Computed values

[PBEsol+DMFT] 1T-VTe2, -1.5% (0001) biaxial strain: largest local d moment surviving at long times in the paramagnet = 0.879 μ_B, max. d-shell μ_inst = 2.102 μ_B, effective mass enhancement = 1.822
[r²SCAN] Pd2B (I4/mcm, #140), at the lattice parameters of Co2B: mean nearest-neighbour (NN) spacing = 2.116 Å, average of the 15 shortest interatomic distances from the Pd site = 2.453 Å
[PET-OMat-S (machine-learned potential)] Al3RuNi (Cmcm, #63): E_f = -0.6 eV per atom
[r2SCAN+rVV10] MgTl2FCl3 (Immm, #71): conduction-band effective mass = 0.39 mₑ
[r²SCAN] TaNbZn4Tl2 (P4/mmm), -0.5% biaxial strain in the (110) plane: out-of-plane strain normal to (110) = 0.369 %
[AM05] Y4SnTe4 (C2/m), -0.75% biaxial strain in the (100) plane: density of states N(E) averaged over approximately E_F ± 0.2 eV = 0.134 states/eV per atom
[MS-PBEl] Ru3ZnSi2 (P4/mmm) (remark: doubtful: it includes the strain energy of another functional's geometry): E_f = -0.5 eV per atom
[PBEsol] Hf2TiGe (Cmcm): density of states N(E) averaged over approximately E_F ± 0.2 eV = 0.759 states/eV per atom
[LDA] B11 AgTi, under uniaxial strain of +1.6% in the [110] direction, other dimensions fixed (remark: doubtful): average electron speed at the Fermi level = 3.539 10⁵ m/s
[r²SCAN] Rb2TaBr6 (Fm-3m): ν (Hill average) = 0.276, isotropic aggregate V_P = 2.263 km/s, polycrystalline shear wave velocity = 1.258 km/s, θ_D from elastic constants = 129.8 K
[GAM] C16H10ZnN4O2 (P-1, #2): calculated E_gap = 2.6 eV
[r²SCAN] Pt3MoSi2 (P4/mmm, #123): density of states N(E) averaged over approximately E_F ± 0.2 eV = 0.619 states/eV per atom
[HSEsol] B11 TiAu (P4/nmm): calculated E_gap = 0.0 eV
[r2SCAN+D3(BJ)] F (Fmmm), at 2 GPa: conduction-band effective mass = 1.28 mₑ
[MACE-MPA-0 (machine-learned potential)] MnPtPdNi (P2/m): average volume per atom = 14 A^3/atom
[r²SCAN] scheelite VLuO4, -3.6% (110) biaxial strain: average volume per atom = 11 A^3/atom; vs lab value: unstrained VLuO4 (I41/amd): volume 12.80 Å³/atom (298 K, diffraction)